DFT results

pyrochlore lutetium pyrogermanate | r²SCAN+rVV10 | volume: 11 Å³/atom [expt.: Lu2Ge2O7 (P41212): volume = 12.43 Å³/atom (diffraction)]